DFT results

r2SCAN, for the best-conducting or the mean polarisation gives Al20Si4P15 (I-4m2) (remark: above a zero of ε1 at 0.74 eV that is too damped to count) an energy of the first plasmon for the polarisation of highest conductivity or averaged over polarisations of 16.88 eV.
DFT (r2SCAN) predicts that Pt3CaO6 (Cmmm) has an orientationally averaged coefficient of linear thermal expansion α_L at 300 K from fully quasiharmonic r²SCAN calculations of 5.3 ppm/°C, a fraction of the positive contribution to thermal expansion canceled by modes with negative Grüneisen parameters at 300 K (r2SCAN) of 2 % and a ratio of lattice thermal conductivity to coefficient of linear thermal expansion at 300 K (r2SCAN) of 8.22 MW/m.
hybrid DFT (HSE06) predicts that trigonal YOF has a calculated band gap of 6.7 eV. Experimentally, it has a band gap of 7.2 eV (powder).
r2SCAN+rVV10 predicts that Hf2ON2 (P1) has a ρ_calc of 10.56 g cm⁻³, a formation energy ΔE_cp relative to the most competing phases of -6 meV atom⁻¹ and a cohesion energy of 7.69 eV/atom.